According to HSE03, LaNiN2 (P4/mmm) has a volume of 13.1 Å³ per atom.

According to rigid-ion Morse (force field), ZrGeO4 (I41/a) (at 10 GPa) has a volume of 10.2 Å³ per atom. Experiment gives ZrGeO4 (I41/a) at ambient pressure a volume of 10.41 Å³/atom (diffraction).

At the r2SCAN level, InGa₂BP₄ (Cm) shows a volume of 19.2 Å³ per atom.

At the SCAN level, Ag2CuIn (P4/mmm) shows a volume of 16.7 Å³ per atom.

At the SCAN+rVV10 level, SrZrO3 (C2/m) shows a volume of 15.2 Å³ per atom. Experimentally, SrZrO3 (Pnma) has a volume of 13.79 Å³/atom (diffraction).

At the HSE06 level, Ca₂LaTaO₆ (R-3) shows a volume of 14.4 Å³ per atom.

According to rigid-ion Morse (force field), t-ZrO₂ (+3% axial strain in the [100] direction) (remark: doubtful) has a volume of 11.1 Å³ per atom. In experiments on unstrained ZrO2 (P42/nmc), the volume is 11.13 Å³/atom (diffraction).

At the PBEsol level, PtRh₂Cu (Cmmm) shows a volume of 13.5 Å³ per atom.